ordered Ni3Ge0.5Si0.5 (space group P4/mmm, tetragonal) was studied in GGA-PBE, where its average volume per atom equals 11.1 A^3/atom.

Ag1 Cl2 Li1 (space group R3m, rhombohedral) was studied in vdW-DF-cx, where its average volume per atom equals 23.9 A^3/atom.

Within r²SCAN, Cd3 S1 Te2 (space group P31m, trigonal) is found to have an average volume per atom of 31.7 A^3/atom.

Within PET-OMat-S+D3(BJ) (machine-learned potential), ordered Al0.75Ga0.25As (space group P-43m, cubic) is found to have an average volume per atom of 22.8 A^3/atom.

Within MEAM (force field), Fe2 Mn1 (space group P-3m1, trigonal) is found to have an average volume per atom of 11.9 A^3/atom.

Within MACE-MPA-0 (machine-learned potential), Bi1 Fe1 Ga1 Mn1 (space group Pmn21, orthorhombic) is found to have an average volume per atom of 17.4 A^3/atom.

Cr1 Hf1 N3 Ti1 (space group I4mm, tetragonal) was studied in GGA-PBEsol, where its average volume per atom equals 9.9 A^3/atom.

Experiment gives AlN (P63mc) a volume of 10.43 Å³/atom (diffraction). layered hexagonal aluminium nitride was studied in r²SCAN+D3(BJ), where its average volume per atom equals 9.6 A^3/atom.

Within LDA, Zn6S5Se (space group P-4m2) is found to have an average volume per atom of 19.2 A^3/atom.

In3GaO6 (space group R3) was studied in GGA-PBE, where its average volume per atom equals 12.6 A^3/atom.

In experiments on Si (Fd-3m), the volume is 20.02 Å³/atom (298 K, diffraction). Within GGA-PBE, elemental silicon (Si) is found to have an average volume per atom of 20.4 A^3/atom.

When Ga1 In1 O3 (P63/mmc) is measured, the volume is 11.42 Å³/atom (diffraction). Within GGA-PBE, Ga1 In1 O3 (space group R-3, rhombohedral) is found to have an average volume per atom of 11.6 A^3/atom.

Within r²SCAN, ordered Zn2Sn0.5Si0.5O4 (space group F-43m, cubic) is found to have an average volume per atom of 10.6 A^3/atom.

RbKBi4 (space group I-4m2) was studied in GGA-PBE, where its average volume per atom equals 38.2 A^3/atom.

Within LDA, As1 In3 P2 (space group P3m1, trigonal) is found to have an average volume per atom of 25.7 A^3/atom.

Within LDA, Co1 Ni1 W2 (space group Pmmm, orthorhombic) is found to have an average volume per atom of 12.6 A^3/atom.

Measurements on Ru (P63/mmc) find a volume of 13.57 Å³/atom (diffraction). Within CHGNet 0.3.0 (machine-learned potential), face-centered cubic elemental ruthenium is found to have an average volume per atom of 14.0 A^3/atom.

Cd2 Mg3 Te6 Zn1 (space group Cm, monoclinic) was studied in CHGNet 0.3.0 (machine-learned potential), where its average volume per atom equals 33.9 A^3/atom.

Al4 O8 Si1 (space group C2/m, monoclinic) was studied in MACE-MPA-0 (machine-learned potential), where its average volume per atom equals 9.8 A^3/atom.

Within rigid-ion Morse (force field), O5 Sn2 Zn1 (space group Cmcm, orthorhombic) is found to have an average volume per atom of 12.9 A^3/atom.

Sc2S2Se (space group I-4m2) was studied in LDA, where its average volume per atom equals 22.8 A^3/atom.

Co2 Ge1 Ni1 Si1 (space group P-6m2, hexagonal) was studied in GGA-PBE, where its average volume per atom equals 12.4 A^3/atom.

Measurements on Sr2TiO4 (I4/mmm) find a volume of 13.58 Å³/atom (diffraction). Ruddlesden-Popper Sr2TiO4 (space group I4/mmm) was studied in PET-MAD-S 1.6+D3(BJ) (machine-learned potential), where its average volume per atom equals 13.5 A^3/atom.

Within GGA-PBE, Co2 Ni1 Ru1 Si8 (space group Cm, monoclinic) is found to have an average volume per atom of 13.7 A^3/atom.

Within GGA-PBE, Nb2C (space group P-3m1) is found to have an average volume per atom of 14.1 A^3/atom.

In the lab, MgAl2C2 (P-3m1) shows a volume of 11.49 Å³/atom (298 K, diffraction). Within PET-MAD-S 1.6+D3(BJ) (machine-learned potential), T2-MgAl2C2 (space group P-3m1) is found to have an average volume per atom of 11.3 A^3/atom.

Within r²SCAN, CdHgTe2 (space group P3m1) is found to have an average volume per atom of 35.5 A^3/atom.

Within r²SCAN, half-Heusler ScPdSb (space group F-43m, cubic) is found to have an average volume per atom of 21.3 A^3/atom.

Within MACE-MPA-0 (machine-learned potential), ordered Sn0.25Si0.25Ge0.5 (space group C2/m, monoclinic) is found to have an average volume per atom of 24.9 A^3/atom.

Al1 B3 N4 (space group Amm2, orthorhombic) was studied in GGA-PBEsol, where its average volume per atom equals 7.0 A^3/atom.

ordered Cd0.25Zn0.75Se0.25S0.5Te0.25 (space group Pmm2, orthorhombic) was studied in PBE+D3(BJ), where its average volume per atom equals 23.9 A^3/atom.

ordered Ba0.5Sr0.5HfO3 (space group Cmcm, orthorhombic) was studied in MACE-MPA-0+D3(BJ) (machine-learned potential), where its average volume per atom equals 14.2 A^3/atom.